HfAgGa2 (space group P4/mmm) was studied in r2SCAN, where its phonon-limited in-plane resistivity ρab at 300 K equals 16.57 μΩ-cm, its phonon-limited resistivity along the c axis at 300 K equals 10.95 μΩ-cm, its electron-phonon coupling parameter equals 0.324 and its electron mean free path at 300 K equals 11.24 nm.
Within r2SCAN, AgPt (space group P4/nmm, No. 129) (SL with (m, n) = (4, 4)) is found to have a phonon-limited in-plane resistivity ρab at 300 K of 9.977 μΩ-cm, a phonon-limited resistivity along the c axis at 300 K of 19.97 μΩ-cm, an electron-phonon coupling parameter of 0.495 and an electron mean free path at 300 K of 12.31 nm.
IrPdZr6 (space group I4/mmm, No. 139) (at the lattice parameters of Ti6IrPd) was studied in PBEsol, where its phonon-limited in-plane resistivity ρab at 300 K equals 21.46 μΩ-cm, its phonon-limited resistivity along the c axis at 300 K equals 42.07 μΩ-cm, its electron-phonon coupling parameter equals 0.768 and its electron mean free path at 300 K equals 3.929 nm.
Within r2SCAN, CInTiV (space group P-6m2, No. 187) is found to have a phonon-limited in-plane resistivity ρab at 300 K of 37.35 μΩ-cm, a phonon-limited resistivity along the c axis at 300 K of 84.36 μΩ-cm, an electron-phonon coupling parameter of 0.322 and an electron mean free path at 300 K of 6.317 nm.
IrRuSc2 (space group P4/mmm, No. 123) was studied in r2SCAN, where its phonon-limited in-plane resistivity ρab at 300 K equals 4.086 μΩ-cm, its phonon-limited resistivity along the c axis at 300 K equals 3.696 μΩ-cm, its electron-phonon coupling parameter equals 0.142 and its electron mean free path at 300 K equals 27.54 nm.
Cu2In2NiPdZr2 (space group P-4m2, No. 115) was studied in r2SCAN, where its phonon-limited in-plane resistivity ρab at 300 K equals 29.29 μΩ-cm, its phonon-limited resistivity along the c axis at 300 K equals 32.38 μΩ-cm, its electron-phonon coupling parameter equals 0.305 and its electron mean free path at 300 K equals 6.750 nm.
Within r2SCAN, MoAlSi (space group P3212) is found to have a phonon-limited in-plane resistivity ρab at 300 K of 69.59 μΩ-cm, a phonon-limited resistivity along the c axis at 300 K of 28.56 μΩ-cm, an electron-phonon coupling parameter of 0.401 and an electron mean free path at 300 K of 4.339 nm.
Within r2SCAN, HfSiTi (space group P-62m, No. 189) is found to have a phonon-limited in-plane resistivity ρab at 300 K of 57.95 μΩ-cm, a phonon-limited resistivity along the c axis at 300 K of 13.45 μΩ-cm, an electron-phonon coupling parameter of 0.183 and an electron mean free path at 300 K of 8.700 nm.
Pt2Sn (space group I4/mmm, No. 139) was studied in r2SCAN, where its phonon-limited in-plane resistivity ρab at 300 K equals 5.436 μΩ-cm, its phonon-limited resistivity along the c axis at 300 K equals 3.588 μΩ-cm, its electron-phonon coupling parameter equals 0.241 and its electron mean free path at 300 K equals 22.04 nm.
YTa2Ru3 (space group P4/mmm) was studied in r2SCAN, where its phonon-limited in-plane resistivity ρab at 300 K equals 51.23 μΩ-cm, its phonon-limited resistivity along the c axis at 300 K equals 71.50 μΩ-cm, its electron-phonon coupling parameter equals 0.777 and its electron mean free path at 300 K equals 5.612 nm.
InNZn2 (space group R-3m, No. 166) was studied in r2SCAN, where its phonon-limited in-plane resistivity ρab at 300 K equals 32.31 μΩ-cm, its phonon-limited resistivity along the c axis at 300 K equals 80.30 μΩ-cm, its electron-phonon coupling parameter equals 0.790 and its electron mean free path at 300 K equals 5.313 nm.
Within PBEsol, AsZr (space group R3m, No. 160) (remark: doubtful) is found to have a phonon-limited in-plane resistivity ρab at 300 K of 35.69 μΩ-cm, a phonon-limited resistivity along the c axis at 300 K of 70.80 μΩ-cm, an electron-phonon coupling parameter of 0.126 and an electron mean free path at 300 K of 11.81 nm. In the lab, AsZr (P63/mmc) shows a resistivity of 393 μΩ cm (powder, 300 K, four-lead).
Within r2SCAN, 312 MAX phase C2SnTi3 is found to have a phonon-limited in-plane resistivity ρab at 300 K of 13.65 μΩ-cm, a phonon-limited resistivity along the c axis at 300 K of 21.59 μΩ-cm, an electron-phonon coupling parameter of 0.251 and an electron mean free path at 300 K of 11.50 nm.
Within r2SCAN, Nb2Mo3N5 (space group P-6m2) is found to have a phonon-limited in-plane resistivity ρab at 300 K of 58.95 μΩ-cm, a phonon-limited resistivity along the c axis at 300 K of 91.70 μΩ-cm, an electron-phonon coupling parameter of 1.189 and an electron mean free path at 300 K of 2.246 nm.
Within r2SCAN, GaMoTa2 (space group P4/mmm, No. 123) is found to have a phonon-limited in-plane resistivity ρab at 300 K of 25.14 μΩ-cm, a phonon-limited resistivity along the c axis at 300 K of 35.44 μΩ-cm, an electron-phonon coupling parameter of 0.456 and an electron mean free path at 300 K of 5.051 nm.
CScSnZr (space group P-3m1, No. 164) was studied in PBEsol (remark: doubtful), where its phonon-limited in-plane resistivity ρab at 300 K equals 20.12 μΩ-cm, its electron-phonon coupling parameter equals 0.305 and its electron mean free path at 300 K equals 6.928 nm.
AuBaGe2In (space group I4mm, No. 107) was studied in r2SCAN, where its phonon-limited in-plane resistivity ρab at 300 K equals 14.39 μΩ-cm, its phonon-limited resistivity along the c axis at 300 K equals 30.13 μΩ-cm, its electron-phonon coupling parameter equals 0.433 and its electron mean free path at 300 K equals 9.916 nm.
Within r2SCAN, MgSi2 (space group R-3m) (on the lattice of MgGe2) is found to have a phonon-limited in-plane resistivity ρab at 300 K of 54.55 μΩ-cm, a phonon-limited resistivity along the c axis at 300 K of 27.78 μΩ-cm, an electron-phonon coupling parameter of 0.646 and an electron mean free path at 300 K of 5.376 nm.
Within r2SCAN, IrCu (space group P4mm) is found to have a phonon-limited in-plane resistivity ρab at 300 K of 15.65 μΩ-cm, a phonon-limited resistivity along the c axis at 300 K of 26.66 μΩ-cm, an electron-phonon coupling parameter of 0.361 and an electron mean free path at 300 K of 5.654 nm.
Within r2SCAN, AsN2SiTi4 (space group P-6m2, No. 187) is found to have a phonon-limited in-plane resistivity ρab at 300 K of 22.89 μΩ-cm, a phonon-limited resistivity along the c axis at 300 K of 51.61 μΩ-cm, an electron-phonon coupling parameter of 0.387 and an electron mean free path at 300 K of 5.574 nm.
AgCa2Pt3 (space group R-3m, No. 166) (at the lattice parameters of Ca2Pt3Cu) was studied in PBEsol, where its phonon-limited in-plane resistivity ρab at 300 K equals 21.44 μΩ-cm, its phonon-limited resistivity along the c axis at 300 K equals 22.04 μΩ-cm, its electron-phonon coupling parameter equals 0.328 and its electron mean free path at 300 K equals 7.213 nm.
Ag2CV2 (space group R-3m, No. 166) was studied in r2SCAN, where its phonon-limited in-plane resistivity ρab at 300 K equals 34.82 μΩ-cm, its phonon-limited resistivity along the c axis at 300 K equals 62.88 μΩ-cm and its electron mean free path at 300 K equals 3.713 nm.
Within r2SCAN, Mo4Pt (space group R-3m, No. 166) is found to have a phonon-limited in-plane resistivity ρab at 300 K of 30.63 μΩ-cm, a phonon-limited resistivity along the c axis at 300 K of 21.68 μΩ-cm, an electron-phonon coupling parameter of 0.537 and an electron mean free path at 300 K of 4.391 nm.
Within r2SCAN, BaSr2CaPt (space group P4/mmm) is found to have a phonon-limited in-plane resistivity ρab at 300 K of 33.96 μΩ-cm, a phonon-limited resistivity along the c axis at 300 K of 20.93 μΩ-cm, an electron-phonon coupling parameter of 0.135 and an electron mean free path at 300 K of 12.70 nm.
Within PBEsol, CInZr2 (space group R3m, No. 160) (at the lattice parameters of Nb2InC) is found to have a phonon-limited in-plane resistivity ρab at 300 K of 9.815 μΩ-cm, a phonon-limited resistivity along the c axis at 300 K of 56.63 μΩ-cm, an electron-phonon coupling parameter of 0.167 and an electron mean free path at 300 K of 14.50 nm.
Within r2SCAN, RuSiY2 (space group P4/mmm, No. 123) (at the lattice parameters of Y2RuAl) is found to have a phonon-limited in-plane resistivity ρab at 300 K of 21.64 μΩ-cm, a phonon-limited resistivity along the c axis at 300 K of 13.78 μΩ-cm, an electron-phonon coupling parameter of 0.334 and an electron mean free path at 300 K of 8.888 nm.
Within r2SCAN, CuSnSr (space group P63/mmc, No. 194) is found to have a phonon-limited in-plane resistivity ρab at 300 K of 22.41 μΩ-cm, a phonon-limited resistivity along the c axis at 300 K of 402.0 μΩ-cm, an electron-phonon coupling parameter of 0.529 and an electron mean free path at 300 K of 6.113 nm.
BaCuInSn (space group R3m, No. 160) (at the lattice parameters of BaPdInSn) was studied in r2SCAN, where its phonon-limited in-plane resistivity ρab at 300 K equals 44.99 μΩ-cm, its phonon-limited resistivity along the c axis at 300 K equals 106.3 μΩ-cm, its electron-phonon coupling parameter equals 0.346 and its electron mean free path at 300 K equals 8.257 nm.
Within r2SCAN, IrSi2Ti2 (space group P4/mbm, No. 127) (remark: doubtful) is found to have a phonon-limited in-plane resistivity ρab at 300 K of 181.2 μΩ-cm, a phonon-limited resistivity along the c axis at 300 K of 45.77 μΩ-cm, an electron-phonon coupling parameter of 0.372 and an electron mean free path at 300 K of 3.265 nm.
BaGaIrSr (space group R3m, No. 160) was studied in r2SCAN (remark: doubtful), where its phonon-limited in-plane resistivity ρab at 300 K equals 68.30 μΩ-cm, its phonon-limited resistivity along the c axis at 300 K equals 147.1 μΩ-cm, its electron-phonon coupling parameter equals 0.262 and its electron mean free path at 300 K equals 6.558 nm.
CNNbTi (space group P-6m2, No. 187) was studied in r2SCAN, where its phonon-limited in-plane resistivity ρab at 300 K equals 43.65 μΩ-cm, its phonon-limited resistivity along the c axis at 300 K equals 67.28 μΩ-cm, its electron-phonon coupling parameter equals 0.606 and its electron mean free path at 300 K equals 3.100 nm.
hexagonal Laves phase Be2W was studied in PBEsol, where its phonon-limited in-plane resistivity ρab at 300 K equals 39.27 μΩ-cm, its phonon-limited resistivity along the c axis at 300 K equals 25.37 μΩ-cm, its electron-phonon coupling parameter equals 0.532 and its electron mean free path at 300 K equals 5.977 nm. In experiments on it, the electron–phonon coupling constant is 0.44 (polycrystal, by McMillan's formula, McMillan formula with Tc = 1.05 K).